* Nb$_{3}$CuC$_{2}$S$_{2}$ (P3m1), (0001) surface plane: r²SCAN surface formation energy 1.18 J/m²
* HfTi2N3 (Cmmm), interstitial H: r²SCAN binding energy of an extra hydrogen atom to the host lattice -2.00 eV, partial atomic volume of a single added H atom 3.0 Å^3, net spin moment change of the simulation cell after inserting one hydrogen atom 0.00 Bohr magnetons
* PtCuBe$_{4}$ (F$\bar{4}$3m): r²SCAN bulk elastic modulus 178 GPa
* SnIrBr$_{5}$ (P2$_{1}$2$_{1}$2$_{1}$), NSP calculation: r²SCAN formation energy from the elements -0.60 eV atom⁻¹
* CdBeTe$_{2}$ (P$\bar{4}$2c), $\mathrm{H_{i}}$ defect: the study of a defect (r2SCAN+rVV10, against HSE06's band edges) defect formation energy at mid-gap under the most favorable growth conditions 1.50 eV
* B2 ZrCo (Pm$\bar{3}$m), elements: metals: r²SCAN formation energy of the most stable exchange antisite pair 3.12 eV
* GeO$_{2}$ (R$\bar{3}$), ion: H, by: interstitial, directions: 3: a search for hops corrected in HSE06 (with a learned potential, which alone relaxed some or all structures) (remark: here with no correction for the supercell's size) HSE06 3D percolation barrier for interstitial H migration 1.36 eV
* MgSb$_{2}$O$_{6}$ (P321): r2SCAN+rVV10 atomic volume 11.3 Å³ per atom [experimental value: MgSb2O6 (P42/mnm): volume = 10.97 Å³/atom (diffraction)]
* K$_{2}$Na$_{4}$Sr$_{12}$O$_{15}$ (P$\bar{3}$m1): r2SCAN+rVV10 formation energy from the elements -2.55 eV atom⁻¹
* CsNb16Si4Te16 (I4/m): r2SCAN+rVV10 calculated band gap 0.00 eV
* Bi$_{7}$Ta$_{3}$O$_{18}$ (P1): r²SCAN formation energy from the elements -2.02 eV atom⁻¹
* Mn$_{3}$(PO$_{4}$)$_{2}$ (P2$_{1}$/c), (011) surface plane: r2SCAN+U VBM depth below vacuum 6.26 eV
* Al3F11 (C2/c): r²SCAN depth of the hole polaron level 1.89 eV, stabilisation energy of the self-trapped hole relative to the delocalised hole 0.87 eV
* BaHfN$_{2}$ (P4/nmm): r²SCAN crystal density 7.97 g/cm3, atomisation energy per atom 6.07 eV atom⁻¹
* Zn$_{2}$TiO$_{4}$ (Pnma): HSE06 atomic volume 13.8 Å³ per atom [experimental value: Zn2TiO4 (P4322): volume = 10.81 Å³/atom (diffraction)]
* SrCu$_{2}$Si (Cmcm): r²SCAN magnetic moment 0.00 μB per atom
* ScHfN2 (P63/mmc): r²SCAN bulk elastic modulus 243 GPa
* Hf$_{5}$Sn$_{3}$ (P6$_{3}$/mcm), (0001) surface plane: r²SCAN surface formation energy 1.62 J/m²
* ScHf$_{3}$C$_{4}$ (Pm$\bar{3}$m): PBEsol calculated band gap 0.00 eV
* Y$_{2}$RuCu (Fm$\bar{3}$m), (111) surface plane: r²SCAN surface formation energy 1.30 J/m²
* Zr$_{2}$Ge$_{3}$ (P4$_{2}$/nmc), NSP calculation: r²SCAN crystal density 7.19 g/cm3, atomisation energy per atom 5.32 eV atom⁻¹, electronic density of states at the Fermi level N(E$_{F}$) 0.315 per eV per atom
* NaCl-type YbS: r2SCAN+rVV10 atomic volume 21.1 Å³ per atom [experimental value: volume = 22.87 Å³/atom (diffraction)]
* Hf$_{11}$N$_{12}$ (R$\bar{3}$m), (0001) surface plane: r²SCAN E$_{ad}$ (intact H$_{2}$O, r2SCAN) -0.38 eV
* W$_{2}$NiPt$_{3}$ (Pma2): r²SCAN bulk elastic modulus 304 GPa
* Bi$_{4}$W$_{2}$TeO$_{15}$ (P1), $\mathrm{Va_{O}}^{0}$ defect, O-rich regime: r2SCAN+U formation energy 1.88 eV
* Ti$_{2}$TaGa$_{2}$C$_{2}$ (R$\bar{3}$m): r2SCAN, with faces that a learned potential relaxed and DFT didn't nanoparticle formation energy ΔE$_{f}$ at a size of 5 nm, using slab models relaxed only with a machine-learned interatomic potential -0.493 eV atom⁻¹
* TiWCo$_{6}$ (P4/mmm): r²SCAN max. atomic moment 1.41 Bohr magnetons, μ_0M_s 0.47 T, magnitude of the spin polarization at the Fermi level 89 %
* Li$_{19}$Zr$_{9}$CN$_{17}$ (Cm): r²SCAN atomic volume 10.0 Å³ per atom
* Cu$_{2}$HgSiS$_{4}$ (Pmn2$_{1}$): r²SCAN clamped-ion permittivity ε$_{∞}$ computed with the r2SCAN functional 8.07
* La$_{2}$TeO$_{6}$ (P1): HSE06 calculated band gap 4.85 eV [experimental value: La2TeO6 (P212121): band gap = 4.3 eV (powder, diffuse reflectance)]
* Ca$_{2}$PtGa$_{3}$ (Cm), (001) surface plane: r²SCAN surface formation energy 0.81 J/m²
* Sc$_{3}$CrO$_{6}$ (R$\bar{3}$): r2SCANh atomic volume 11.3 Å³ per atom